{"compound": "3C-CSi", "space_group": "F-43m", "system": "+1.5% biaxial strain in the (110) plane", "method": "DFT-PBE", "calculated density [g cm⁻³]": 3.090, "mean nearest-neighbor separation [Å]": 1.905, "minimum first-shell distance around C [Å]": 1.905, "longest C bond length in the first coordination shell [Å]": 1.921, "lattice strain perpendicular to the (110) planes [%]": -0.385, "experiment": "unstrained CSi (β, F-43m): density 3.2 g/cm³ (powder)"}
{"compound": "cubic K3Sb", "method": "DFT-PBE", "calculated density [g cm⁻³]": 2.584, "mean nearest-neighbor separation [Å]": 3.681, "unit cell dimension a [Å]": 8.502, "average distance from the Sb site to its 8 nearest neighbors [Å]": 3.681, "experiment": "density 2.59 g/cm³ (cubic, BiF3 type, X-ray density), a = 8.493 Å (diffraction)"}
{"compound": "BaO6SrZr2", "space_group": "I-42m", "method": "DFT-PBEsol", "calculated density [g cm⁻³]": 5.903, "mean nearest-neighbor separation [Å]": 2.211, "unit cell dimension a [Å]": 5.814, "lattice parameter c [Å]": 8.377, "average distance from the Zr site to its 6 nearest neighbors [Å]": 2.094}
{"compound": "B2 AlNi", "space_group": "Pm-3m", "system": "-0.8% biaxial strain in the (110) plane", "method": "DFT-PBEsol", "calculated density [g cm⁻³]": 6.128, "mean nearest-neighbor separation [Å]": 2.459, "minimum first-shell distance around Al [Å]": 2.459, "longest Al bond length in the first coordination shell [Å]": 2.482, "lattice strain perpendicular to the (110) planes [%]": 0.554, "experiment": "unstrained AlNi (Pm-3m): density 5.86 g/cm³"}
{"compound": "BiSe4Ta", "space_group": "P2/m", "method": "PBE+D3(BJ)", "calculated density [g cm⁻³]": 7.738, "mean nearest-neighbor separation [Å]": 2.641, "unit cell dimension a [Å]": 5.829, "b [Å]": 3.733, "lattice parameter c [Å]": 6.967, "conventional unit-cell parameter β [degrees]": 92.46}
{"compound": "Al2GaInO8Zn2", "space_group": "Pm", "method": "DFT-PBE", "calculated density [g cm⁻³]": 5.337, "mean nearest-neighbor separation [Å]": 1.945, "unit cell dimension a [Å]": 5.580, "b [Å]": 3.217, "lattice parameter c [Å]": 8.810, "conventional unit-cell parameter β [degrees]": 101.9}
{"compound": "MoSSe", "space_group": "P63mc", "method": "PBE+D3(BJ)", "calculated density [g cm⁻³]": 6.228, "mean nearest-neighbor separation [Å]": 2.444, "unit cell dimension a [Å]": 3.211, "lattice parameter c [Å]": 12.36, "average distance from the Mo site to its 6 nearest neighbors [Å]": 2.463}
{"compound": "Gd2Zn17", "space_group": "R-3m", "method": "DFT-PBE", "calculated density [g cm⁻³]": 7.659, "mean nearest-neighbor separation [Å]": 2.638, "unit cell dimension a [Å]": 9.012, "lattice parameter c [Å]": 13.19, "average distance from the Gd site to its 19 nearest neighbors [Å]": 3.295, "experiment": "a = 8.994, c = 13.169 Å (diffraction)"}
{"compound": "MgO8Zn4", "space_group": "F-43m", "method": "DFT-PBE", "calculated density [g cm⁻³]": 4.455, "mean nearest-neighbor separation [Å]": 2.014, "unit cell dimension a [Å]": 8.513, "average distance from the Zn site to its 6 nearest neighbors [Å]": 2.031}
{"compound": "Cu3Si", "space_group": "Pm-3m", "method": "DFT-PBE", "calculated density [g cm⁻³]": 7.443, "mean nearest-neighbor separation [Å]": 2.584, "unit cell dimension a [Å]": 3.654, "average distance from the Si site to its 12 nearest neighbors [Å]": 2.584}
{"compound": "wurtzite CdO", "method": "DFT-PBEsol", "calculated density [g cm⁻³]": 6.543, "mean nearest-neighbor separation [Å]": 2.192, "unit cell dimension a [Å]": 3.637, "lattice parameter c [Å]": 5.688, "average distance from the Cd site to its 4 nearest neighbors [Å]": 2.198, "experiment": "CdO (cubic, Fm-3m): density 8150 kg/m³ (298 K)"}
{"compound": "HfNiSi2", "space_group": "P4/mmm", "method": "DFT-PBEsol", "calculated density [g cm⁻³]": 8.776, "mean nearest-neighbor separation [Å]": 2.678, "unit cell dimension a [Å]": 3.873, "lattice parameter c [Å]": 3.700, "average distance from the Hf site to its 12 nearest neighbors [Å]": 2.698}
{"compound": "HfNb2Si4Ti", "space_group": "R3m", "method": "DFT-r2SCAN", "calculated density [g cm⁻³]": 6.274, "mean nearest-neighbor separation [Å]": 2.570, "unit cell dimension a [Å]": 3.661, "lattice parameter c [Å]": 35.88, "average distance from the Nb site to its 6 nearest neighbors [Å]": 2.575}
{"compound": "rock-salt LaAs", "space_group": "Fm-3m", "system": "-2.4% biaxial strain in the (001) plane", "method": "DFT-PBE", "calculated density [g cm⁻³]": 6.232, "mean nearest-neighbor separation [Å]": 3.022, "minimum first-shell distance around As [Å]": 3.022, "longest As bond length in the first coordination shell [Å]": 3.119, "lattice strain perpendicular to the (001) planes [%]": 0.747}
{"compound": "Co7Si4", "space_group": "P-6m2", "method": "DFT-PBE", "calculated density [g cm⁻³]": 6.994, "mean nearest-neighbor separation [Å]": 2.290, "unit cell dimension a [Å]": 3.846, "lattice parameter c [Å]": 9.731, "average distance from the Co site to its first coordination shell [Å]": 2.486}
{"compound": "Li8OSe3", "space_group": "Pm-3m", "method": "DFT-PBE", "calculated density [g cm⁻³]": 2.782, "mean nearest-neighbor separation [Å]": 2.329, "unit cell dimension a [Å]": 5.689, "average distance from the Se site to its 8 nearest neighbors [Å]": 2.539}
{"compound": "HfZrSnS6", "space_group": "P3m1", "method": "PBE+D3(BJ)", "calculated density [g cm⁻³]": 4.885, "mean nearest-neighbor separation [Å]": 2.557, "unit cell dimension a [Å]": 3.632, "lattice parameter c [Å]": 17.28, "average distance from the S site to its 3 nearest neighbors [Å]": 2.557}
{"compound": "AgTa2", "space_group": "Cmmm", "method": "DFT-r2SCAN", "calculated density [g cm⁻³]": 14.75, "mean nearest-neighbor separation [Å]": 2.773, "unit cell dimension a [Å]": 4.400, "b [Å]": 10.66, "lattice parameter c [Å]": 4.510, "average distance from the Ta site to its first coordination shell [Å]": 2.968}
{"compound": "Rh2TaV", "space_group": "P4/mmm", "method": "DFT-PBEsol", "calculated density [g cm⁻³]": 12.73, "mean nearest-neighbor separation [Å]": 2.646, "unit cell dimension a [Å]": 2.785, "lattice parameter c [Å]": 7.362, "average distance from the Rh site to its 13 nearest neighbors [Å]": 2.778}
{"compound": "antiperovskite InLa3N", "space_group": "Pm-3m", "system": "-1.2% biaxial strain in the (001) plane", "method": "DFT-PBEsol", "calculated density [g cm⁻³]": 7.103, "mean nearest-neighbor separation [Å]": 2.718, "minimum first-shell distance around In [Å]": 3.538, "longest In bond length in the first coordination shell [Å]": 3.570, "lattice strain perpendicular to the (001) planes [%]": 0.623, "experiment": "unstrained InLa3N (cubic, Pm-3m): density 6.821 g/cm³ (calculated from X-ray lattice parameter)"}
{"compound": "BiCd2", "space_group": "Fd-3m", "method": "DFT-PBE", "calculated density [g cm⁻³]": 9.211, "mean nearest-neighbor separation [Å]": 3.198, "unit cell dimension a [Å]": 8.553, "average distance from the Cd site to its 6 nearest neighbors [Å]": 3.024}
{"compound": "HfN3Ru2", "space_group": "P-3m1", "method": "DFT-r2SCAN", "calculated density [g cm⁻³]": 11.44, "mean nearest-neighbor separation [Å]": 2.159, "unit cell dimension a [Å]": 3.246, "lattice parameter c [Å]": 6.723, "average distance from the Ru site to its 6 nearest neighbors [Å]": 2.163}
{"compound": "CHfN2Ti2", "space_group": "C2/c", "method": "DFT-PBEsol", "calculated density [g cm⁻³]": 8.450, "mean nearest-neighbor separation [Å]": 2.136, "unit cell dimension a [Å]": 5.332, "b [Å]": 9.224, "lattice parameter c [Å]": 5.325, "conventional unit-cell parameter β [degrees]": 109.4}
{"compound": "GaIn2Sb3", "space_group": "C222", "method": "DFT-PBE", "calculated density [g cm⁻³]": 5.367, "mean nearest-neighbor separation [Å]": 2.768, "unit cell dimension a [Å]": 6.492, "b [Å]": 19.46, "lattice parameter c [Å]": 6.512}